DFT-r2SCAN predicts that MgCd2ZnSe4 (space group Cm, no. 8) has a unit cell dimension a of 14.03 Å, a b-axis lattice constant of 4.213 Å, a lattice parameter c of 7.314 Å, a calculated density of 4.917 g/cm³, an average nearest-neighbor distance ⟨d_NN⟩ of 2.535 Å and a β angle of the conventional unit cell of 99.91 °.
DFT-r2SCAN gives In2GaAlO6 (space group P-6m2, no. 187) a hole effective mass (harmonic mean over directions) of 1.998 m_e.
In the lab, InS (Pnnm) at ambient pressure shows a volume of 23.29 Å³/atom (diffraction). vdW-DF-cx predicts that indium monosulfide (space group C2/m, no. 12) (at 1.5 GPa) has a volume per atom of 21.9 Å3/atom.
DFT-PBEsol gives VPtNi (space group Imm2, no. 44) (uniaxial [100] strain of -1%) a unit cell dimension a of 2.626 Å, a b-axis lattice constant of 3.640 Å, a lattice parameter c of 7.907 Å, a calculated density of 13.39 g/cm³, an average nearest-neighbor distance ⟨d_NN⟩ of 2.578 Å and a distance from vanadium to the closest atom in its first coordination shell of 2.568 Å.
DFT-r2SCAN predicts that tantalum arsenide (space group I41md, no. 109) ((001) biaxial strain, ε = +1.6%) has a volume per atom of 17.7 Å3/atom.
DFT-PBE gives matlockite-type BaFI (uniaxial [110] strain of -1.5%) an electron effective mass of 0.53 m_e.
rev-vdW-DF2 predicts that LaPd2P2 (space group I4/mmm, no. 139) (+3.6% biaxial strain parallel to (001), zero out-of-plane strain) has a DOS near E_F (about ±0.2 eV) of 0.312 states/eV per atom.
DFT-r2SCAN gives IrPtGe2 (space group Pmn21, no. 31) ((001) biaxial strain, ε = -1.6%) a maximum distance from Ir to its first-shell neighbors of 3.145 Å and an ε_⊥ (normal to the (001) plane) of 1.692 %.
DFT-r2SCAN gives WPt (space group Pmma, no. 51) a volume per atom of 15.3 Å3/atom.
SevenNet-0 (machine-learned potential) gives Sr2TiNbO6 (space group P4/mmm, no. 123) a min. optical phonon freq. at Γ (imag. as negative) of -89.35 1/cm.
r2SCAN+rVV10 predicts that YGaP2 (space group P3m1, no. 156) has an E_form of -0.72 eV/atom.
Measurements on unstrained MgAu (Pm-3m) find a volume of 17.31 Å³/atom (diffraction). revPBE+D3(BJ) gives B2 MgAu (space group Pm-3m, no. 221) ((111) biaxial strain, ε = +1.5%) a volume per atom of 17.2 Å3/atom.
DFT-PBEsol gives Ca4GeN4 (space group P21/c) (+3% biaxial strain in the (010) plane) (remark: doubtful) a hole effective mass (harmonic mean over directions) of 1.022 m_e.
Experiment gives Mg2Sn (Fm-3m) a band gap of 0.35 eV (an indirect gap, extrapolated to 0 K). optB88-vdW gives antifluorite Mg2Sn (space group Fm-3m) a computed band gap of 0.00 eV.
SevenNet-l3i5 (machine-learned potential) predicts that MoReC2S2 (space group P2/m) has a Hill shear modulus of 72.45 GPa and a Hill Young's modulus E_H of 192.9 GPa.
DFT-PBEsol gives scandium pyrogermanate (space group Fd-3m, no. 227) ((111) biaxial strain, ε = -1.6%) a computed band gap of 3.79 eV.